DFT results

(1 1 0)-oriented B2 AgSc surface [Pm-3m, cubic], 7.3 Å thick film | DFT (PBEsol) | vacuum work function 3.63 eV
Si4TaTi [Amm2, orthorhombic], Ge_Si defect (site 4 of 4), dopant: Ge, 5% | DFT (r2SCAN) | cell length a 3.580 Å | length of lattice vector b 3.541 Å | unit-cell parameter c 13.78 Å | average distance from the impurity site to the 8 nearest atoms 2.622 Å | per-atom volume change ΔV/V_0 0.732 %
Ge2O8SiZr [C2/m, monoclinic], Bi_Zr defect, 1-in-4 replacement | PBE0@PBE | calculated energy gap between occupied and unoccupied states 1.733 eV | total magnetic moment per cell 0.998 μ_B | highest spin magnetic moment among all atomic sites 0.228 μ_B
1T-SnSe2 [P-3m1], sheet, 1 layer | PBE+D3(BJ) | mean nearest-neighbor separation 2.727 Å | thickness d from the bottommost to the topmost atom 3.204 Å | cell length a 3.822 Å
Au8Bi3InPd4 [I4/mmm, tetragonal] | DFT (PBEsol) | D(E) averaged from about 0.4 eV below to about 0.4 eV above E_F 0.409 states/eV per atom | enthalpy of mixing ΔH_mix from the P4/mmm end members Au2PdIn and Au2PdBi 10.19 meV per atom
AuAlO2 [R-3m], (11-20) surface, 8.7 Å film | DFT (PBEsol) | calculated minimum direct band gap 0.680 eV
(11-20)-oriented GaInSb2 surface [P3m1, trigonal], 8.9 Å thick film | DFT (PBE) (remark: doubtful: it includes the strain energy of another functional's geometry) | E_surf 0.29 J/m^2
ReSTe [F-43m, cubic] | DFT (r2SCAN) | cell length a 10.14 Å | mass density 8.823 g/cc | mean nearest-neighbor separation 2.497 Å | shortest interatomic distance 2.336 Å; vs experimental value: a = 10.057 Å (diffraction)